Within PBEsol, Pd2 Si2 Th1 [I4/mmm] (remark: without LO-TO splitting) is found to have a highest zone-center phonon frequency of 422 cm⁻¹.

Hf1 Pt1 Se4 [C2/m] (+2.4% biaxial strain in the (100) plane) was studied in PBE+D3(BJ) (remark: doubtful), where its density of states within about 0.2 eV of the Fermi level equals 0.137 states/eV per atom.

Hf2 O5 Se2 Y2 [I4/mmm] (at 4 GPa) was studied in PBE0, where its calculated band gap equals 3.70 eV.

Within PBEsol, Co3 Fe2 Ni3 [P4mm] (-0.5% uniaxial strain along [001]) is found to have a density of states within about 0.2 eV of the Fermi level of 0.805 states/eV per atom, a spin polarisation near the Fermi level of -52.13 % and a largest spin moment on one atom of 2.688 μB.

Li3 Nb1 Ni4 O8 [C2/m] (spins ferromagnetic) was studied in TPSS, where its calculated band gap equals 0.00 eV.

Experimentally, C (diamond, Fd-3m) has a Poisson's ratio of 0.07 (298 K). rhombohedral graphite (carbon) (started as C2/m) was studied in LDA, where its elastic constant C33 equals 36.62 GPa, its elastic constant C44 equals 5.38 GPa and its Poisson's ratio (Hill average) equals 0.202.

AsBiO4 [Cmcm] was studied in HSE06, where its calculated band gap equals 2.98 eV.

As measured, Co3 Ta1 (R-3m) has a volume of 12.21 Å³/atom (diffraction). Co3 Ta1 [R-3m] was studied in PBEsol, where its volume equals 11.5 Å³ per atom.

Within HSE06@PBE, Ag1 Br1 I1 K1 [R3m] (at 1.5 GPa) is found to have a calculated band gap of 3.31 eV.

Within r²SCAN+rVV10+SOC, a freestanding sheet of Se3 Sn1 Te1 Zr1 (+3% biaxial strain in its plane) is found to have a density of states within about 0.2 eV of the Fermi level of 0.194 states/eV per atom, an energy relative to the unstrained cell of 17.07 meV/atom and a mean in-plane stress, positive in tension of 1.950 N/m.

Within PBE, Au2 In1 Pd1 [Pmmm] is found to have a transverse speed of sound in a polycrystal of 1.468 km/s and an elastic Debye temperature of 188.6 K.

A freestanding sheet of ordered Mo0.25W0.75S2 was studied in PBEsol, where its ionization potential equals 5.80 eV.

zincblende ruthenium mononitride was studied in PBEsol, where its volume equals 11.4 Å³ per atom.

palladium monoxide [P6_3mc] was studied in MACE-MPA-0 (machine-learned potential), where its energy relative to the P42/mmc structure equals 441.5 meV/atom.

In experiments on W0.5Mo0.5S2 (alloy, P63/mmc) at ambient pressure, the band gap is 1.4 eV (photoluminescence at ambient conditions). ordered W0.5Mo0.5S2 [P-6m2] (at 4.5 GPa) was studied in GW (G0W0@PBE), where its calculated band gap equals 1.02 eV.

Co2 Si6 Zr1 [P-3m1] (-1% biaxial strain in the (11-20) plane) was studied in PBEsol, where its volume equals 14.3 Å³ per atom.